DFT results

PbRu3O8 in C2/m, -2% uniaxial strain along [001] by MACE-MPA-0 (machine-learned potential) => average volume per atom 11.9 Å^3/atom
ScGaN2 in P3m1 by BLYP => average volume per atom 13.8 Å^3/atom
2H-WSe2, at 1.5 GPa by LDA => average volume per atom 19.1 Å^3/atom [expt.: WSe2 (P63/mmc) at ambient pressure: volume = 20.15 Å³/atom (diffraction)]
Ta3VC2N2 in P3m1 by PBE (remark: doubtful: it includes the strain energy of another functional's geometry) => formation energy from the elements -0.65 eV atom⁻¹
Ca2In3As3 in P4mm, +1% uniaxial strain along [110], other dimensions held by LDA => electronic DOS in a window of about ±0.2 eV centered on the Fermi energy 0.285 states/eV per atom
Sn4SiGe3 in P3m1, -1.5% biaxial strain in the (0001) plane by PBE => average volume per atom 28.9 Å^3/atom
ZrWO5 in I4mm, at 5 GPa by MACE-MPA-0 (machine-learned potential) (remark: doubtful: it relaxed to a cell whose proportions differ from the given one's by over 8%) => average volume per atom 19.0 Å^3/atom
InGaO2 in R3m by PBE+D3(BJ) => crystallographic density Dx 5.925 g/cm3, mean nearest-neighbour (NN) spacing 2.043 Å, cell length a 3.270 Å, unit cell dimension c 19.66 Å, ⟨dNN⟩ (O site, 3-fold coordination) 2.043 Å
LaYAl2O6 in R32, +3.6% uniaxial strain along [11-20] by r2SCAN (remark: without LO-TO splitting) => highest Γ-point phonon frequency 749 1/cm
BaSrHf2O6 in P4/mmm by RPBE => calculated Eg (direct) 3.675 eV
Ga2Al3PSb4 in R3m, -1% biaxial strain in the (0001) plane by PET-OMat-S (machine-learned potential) => average volume per atom 27.7 Å^3/atom
TiVC2 in P4/mmm by PBE => bulk modulus 276 GPa
antifluorite K2Te by PET-OMat-S (machine-learned potential) => average volume per atom 46.5 Å^3/atom [expt.: volume = 45.15 Å³/atom (diffraction)]
HfZrO4 in P21/m by HSE06@PBE => calculated VBM–CBM gap 6.25 eV
Fe3Co3Si2 in R3m, -1% biaxial strain in the (0001) plane by BLYP => net spin moment 1.29 Bohr magnetons per atom [expt.: unstrained Fe1.5Co1.5Si (alloy, Fm-3m): saturation moment per atom = 1.405 μB (1.8 K, SQUID magnetometry)]
BaSr2Nb3O9 in P-3m1 by AM05 => bulk modulus 187 GPa
B2AlAsSb2 in P3m1 by PET-OMat-S (machine-learned potential) => bulk modulus 83 GPa
Zr3TiO8 in P-4m2 by PBEsol => effective mass of electrons 1.20 m_0
YSc4N5 in I4/m by r2SCAN => cell length a 7.258 Å, unit cell dimension c 4.609 Å, crystallographic density Dx 4.634 g/cm3, mean nearest-neighbour (NN) spacing 2.230 Å
AgCoAl in I4mm, +4.5% biaxial strain in the (001) plane by PBEsol (remark: without LO-TO splitting) => highest Γ-point phonon frequency 297 1/cm
Zr2MoTiSe8, two-dimensional (2D) nanosheet by LDA (remark: doubtful) => electronic DOS in a window of about ±0.2 eV centered on the Fermi energy 0.492 states/eV per atom
CSi3 in P-4m2, +0.75% shear strain between [100] and [001] by PET-MAD-S 1.6 (machine-learned potential) => E_strain 0.328 meV per atom, shear component of the stress tensor 0.895 GPa
Al4Te3 in R-3m by PET-OMat-S (machine-learned potential) => formation energy from the elements -0.11 eV atom⁻¹
HfZrS4 in P-3m1, +3% biaxial strain in the (0001) plane by LDA => average volume per atom 21.7 Å^3/atom
Mg2LiNi3In2 in P-4m2 by r²SCAN+rVV10 => calculated VBM–CBM gap 0.00 eV
V2O5 in Cm, on the lattice of Ta2O5 by WC (remark: doubtful) => effective mass of electrons 3.64 m_0
SrLa in Pm-3m by MS2 (remark: doubtful: it includes the strain energy of another functional's geometry) => energy difference ΔE with respect to the Cmmm phase 46.49 meV per atom
SnSi3 in C2/m by PET-OMAD-S (machine-learned potential) => average volume per atom 23.0 Å^3/atom
GeSi2 in Cm, +2% uniaxial strain along [100] by PBEsol => longest Ge–X distance (X = first-shell neighbor) 2.480 Å, ⟨ε⊥⟩ -0.453 %
CoAg2Al in P3m1, at 10 GPa by RPBE => electronic DOS in a window of about ±0.2 eV centered on the Fermi energy 0.617 states/eV per atom, mean carrier speed at the Fermi energy 3.880 10⁵ m/s, spin polarisation in the vicinity of the Fermi level -29.38 %, maximum local spin moment 0.959 μ_B
TaNb2C3 in P-3m1, +0.8% biaxial strain in the (0001) plane by PBE => average volume per atom 11.3 Å^3/atom
KScNb2O6 in P4/mmm, at 20 GPa by PBE => electronic DOS in a window of about ±0.2 eV centered on the Fermi energy 0.449 states/eV per atom